Computed values

Al$_{2}$AsSb (space group Cm, No. 8), Cm ordering, 44% unlike pairs by HSEsol → calculated VBM–CBM gap 1.22 eV
SnSi3Ge4 (space group P-4m2), +0.8% uniaxial strain along [001] by PBE (remark: doubtful: the gap is so narrow that the bands may be inverted) → effective mass of electrons 0.14 m₀
cubic BZO (space group Pm-3m, No. 221), at a pressure of 9 GPa by PBEsol → calculated VBM–CBM gap 3.20 eV; vs observed: BaZrO3 (perovskite, Pm-3m) at ambient pressure: band gap = 5.0 eV (powder, optical spectroscopy)
In3AlN2Sb2 (space group Pmm2) by PBEsol → density ρ 6.090 g/cm3, mean distance to the closest neighbouring atom 2.268 Å, lattice parameter a 3.300 Å, b 4.289 Å, cell parameter along the c axis 12.39 Å, mean In-site bond distance (CN = 2) 2.235 Å
BiRuO$_{3}$ (space group R3c, No. 161), shear strain of +4.5% between the [0001] and [1-100] directions by LAK → electronic density of states near the Fermi level (within about 0.2 eV) 0.616 states/eV per atom
GdLaRu$_{4}$Si$_{4}$ (space group Cmmm, No. 65), (010) biaxial strain, ε = -0.5% by MACE-MPA-0 (machine-learned potential) → V/N 17.4 Å³/atom
rutile stannic oxide (space group P4$_{2}$/mnm, No. 136), (001) biaxial strain, ε = +2% by rigid-ion Morse (force field) → energy relative to the unstrained structure 11.77 meV atom⁻¹, average in-plane stress (σ$_{xx}$ + σ$_{yy}$)/2 (tensile > 0) 7.617 GPa
Hf$_{3}$ZrN$_{4}$ (space group Pm-3m, No. 221) by PBEsol → formation energy from the elements -1.91 eV/atom